Formula; Space group; Theory; Calculated band gap [eV]; expt.
Ti3VCo2B4; Cmmm; r²SCAN; 0.0; -
niobium tetrachloride; C2/m, No. 12; PBE; 1.1; -
Ca2AgCdO4; C2/m, No. 12; PBE0; 2.7; -
NaLaAlF7; P2_1, No. 4; r²SCANh; 8.9; -
Rb2NbClF6; Fmm2, No. 42; r²SCAN+rVV10; 3.9; -
K2LiLuF6; Fm-3m; HSE06; 9.0; -
scandium arsenide; F-43m, No. 216; HSE06; 2.4; ScAs (Fm-3m): band gap = 0 eV (metallic, no gap)
Sr2NiH4; C2/c; DD-r²SCANH with spin-orbit coupling; 2.2; -
Hf3Rh4Sn4; P-43m, No. 215; r²SCAN; 0.0; -
Li5Al3V2O10; C2/m, No. 12; r²SCAN+U; 1.3; -
Rb2MnS2; Ibam, No. 72; PBE; 1.9; -
RhVF6; R-3; r²SCAN+U; 1.7; -
CsK2AsO4; I-42m; HSE06; 5.2; -
YPt3; P6_3/mmc, No. 194; PBE; 0.0; -
CuAuI4; P2/c, No. 13; HSE06; 0.6; -
AgMg2AlS4; Pnma; HSEsol; 3.7; -